Calculated properties

Q: What does r2SCAN+rVV10 give for Cs₂FH₄HgRb [I4/mcm, no. 140]?
A: The volume per atom is 22.0 Å^3/atom.

Task: estimate the r2SCAN result for BeCu₂Zn [Fm3̄m, no. 225].
Answer: volume per atom 11.1 Å^3/atom

Q: What does r2SCAN+rVV10 give for Cs₅LaTe₈ [I4̄, no. 82]?
A: The volume per atom is 46.7 Å^3/atom.

Q: What does r2SCAN give for Ga₂LiO₆Sb [R3, no. 146]?
A: The volume per atom is 10.1 Å^3/atom.

Task: estimate the rev-vdW-DF2 result for PbMgSe2 [P3m1].
Answer: volume per atom 28.9 Å^3/atom

Task: estimate the r2SCAN result for As₄Na₂SiZn₃ [Pm, no. 6].
Answer: volume per atom 21.2 Å^3/atom

Q: What does r2SCAN+U give for La₂NiMnO₆ (lanthanum nickel manganese oxide) [I4/m, no. 87]?
A: The volume per atom is 11.6 Å^3/atom.

Q: What does r2SCAN give for wadeite-type potassium tetrasilicate?
A: The volume per atom is 12.0 Å^3/atom.
Experimentally, K2Si4O9 (P63/m) has a volume of 12.00 Å³/atom (diffraction).

Task: estimate the r2SCAN+rVV10 result for Be₂Si₂Th [I4/mmm, no. 139].
Answer: volume per atom 15.6 Å^3/atom

Q: What does r2SCAN+rVV10 give for BaH₂S₂ [R3̄m, no. 166]?
A: The volume per atom is 21.4 Å^3/atom.

Q: What does r2SCAN+rVV10 give for I₂O₃Tl₂ [P1̄, no. 2]?
A: The volume per atom is 23.5 Å^3/atom.

Task: estimate the r2SCAN+rVV10 result for HgTe₂Zn [I4̄2d, no. 122].
Answer: volume per atom 31.2 Å^3/atom